Calculated properties

Formula, Symmetry, Case, Functional, Result, lab value
CuAu-ordered Ga0.5Al0.5N, -, +4.5% [110]/[001] shear strain, DFT-PBE, average ε∞ 5.164, "Ga0.5Al0.5N (alloy, P63mc): electronic permittivity 4.4 (film, in the basal plane, infrared ellipsometry)"
PbZnBiCl, P-6m2, at the lattice parameters of PbZnBiBr, rev-vdW-DF2, mean density of states in a window of roughly ±0.2 eV centred on EF 0.290 states/eV per atom, -
Al3Au, Pm-3m, -, DFT (LDA), mean density of states in a window of roughly ±0.2 eV centred on EF 0.355 states/eV per atom; average band velocity magnitude at EF 12.59 10⁵ m/s, -
B1 NdTe, -, -, DFT-r2SCAN, magnetic moment 1.83 μB/atom, -
TiTa2NbC4, C2/m, +2% [100] uniaxial strain, AM05, mean density of states in a window of roughly ±0.2 eV centred on EF 0.327 states/eV per atom, -
CrNbN2, R-3m, at 15 GPa, DFT-PBE, mean density of states in a window of roughly ±0.2 eV centred on EF 0.477 states/eV per atom; average band velocity magnitude at EF 5.222 10⁵ m/s; near-EF spin polarization -8.21 %; maximum local spin moment 1.905 Bohr magnetons, -
wurtzite InN, P6_3mc, -, GFN1-xTB (tight binding), "elastic stiffness c44 22.82 GPa; isotropic Poisson ratio (VRH) 0.335; theoretical Vickers hardness (Hv, empirical model) 4.307 GPa; polycrystalline longitudinal sound velocity 4.325 km/s; speed of sound (shear waves, polycrystal) 2.155 km/s; elastic Debye temperature θD 277.7 K", "Vickers hardness 11.2 GPa, Debye temperature 660 K (298 K); InN (P63mc): C44 55 GPa (film, grazing-incidence inelastic x-ray scattering)"
LaYSc2O6, P4/mmm, at the lattice parameters of LaYAl2O6, DFT-PBEsol, average nearest-neighbor distance 2.008 Å; ⟨d⟩ from the Sc site to its 6 NNs 1.863 Å, -